LiNb8O14 (No. 55) by DFT-r2SCAN (remark: the magnetic order is undecided) -> largest local moment 0.07 Bohr magnetons, saturation magnetization 0.04 T, magnitude of the spin polarization at the Fermi level 79 %, energy of the lowest non-ferromagnetic order relative to the ferromagnetic state 4 meV per magnetic atom
SmFe2Al (No. 51) by DFT-r2SCAN (remark: 4f moments left out; the magnetic order is undecided) -> largest local moment 2.51 Bohr magnetons, saturation magnetization 0.68 T, magnitude of the spin polarization at the Fermi level 3 %, energy of the lowest non-ferromagnetic order relative to the ferromagnetic state 3 meV per magnetic atom
Nd8YCr7O24 (No. 2) by r2SCAN+U (remark: 4f moments left out) -> largest local moment 2.41 Bohr magnetons, saturation magnetization 0.07 T, energy of the lowest non-ferromagnetic order relative to the ferromagnetic state -30 meV per magnetic atom
Ba7BiRu16O48 (No. 157) by DFT-r2SCAN (remark: the magnetic order is undecided) -> largest local moment 1.37 Bohr magnetons, saturation magnetization 0.01 T
Hf2TaMn3 (No. 194) by DFT-r2SCAN -> largest local moment 2.87 Bohr magnetons, saturation magnetization 0.00 T, magnitude of the spin polarization at the Fermi level 0.00 %, energy of the lowest non-ferromagnetic order relative to the ferromagnetic state -45 meV per magnetic atom
MnFePd5Cd (No. 123) by DFT-r2SCAN -> largest local moment 4.23 Bohr magnetons, saturation magnetization 0.00 T, magnitude of the spin polarization at the Fermi level 0.00 %, energy of the lowest non-ferromagnetic order relative to the ferromagnetic state -15 meV per magnetic atom
Fe2Pt (No. 141) by DFT-r2SCAN -> largest local moment 3.14 Bohr magnetons, saturation magnetization 1.85 T, magnitude of the spin polarization at the Fermi level 60 %, energy of the lowest non-ferromagnetic order relative to the ferromagnetic state 78 meV per magnetic atom
alpha-MnS (Fm-3m) by r2SCAN+U+rVV10 -> largest local moment 4.41 Bohr magnetons, saturation magnetization 0.00 T, energy of the lowest non-ferromagnetic order relative to the ferromagnetic state -64 meV per magnetic atom [expt.: ordered moment = 5 μB (α, for Mn, 4.2 K)]
RhBe8Sn3Si4As16 (I-4) by r2SCANh -> largest local moment 0.39 Bohr magnetons, saturation magnetization 0.02 T
Ga7Sn8OsF40 (P-1) by DFT-r2SCAN (remark: the magnetic order is undecided) -> largest local moment 0.55 Bohr magnetons, saturation magnetization 0.01 T, energy of the lowest non-ferromagnetic order relative to the ferromagnetic state 0.0 meV per magnetic atom
Sr2Mn2O5 (No. 55) by r2SCAN+U -> largest local moment 3.19 Bohr magnetons, saturation magnetization 0.00 T, energy of the lowest non-ferromagnetic order relative to the ferromagnetic state -44 meV per magnetic atom [expt.: ordered moment = 3.44 μB (for Mn, at 20 K, by neutron diffraction, on a powder)]
Mn2Co3Si (P63/mmc) by DFT-r2SCAN -> largest local moment 3.74 Bohr magnetons, saturation magnetization 1.99 T, magnitude of the spin polarization at the Fermi level 49 %, energy of the lowest non-ferromagnetic order relative to the ferromagnetic state 51 meV per magnetic atom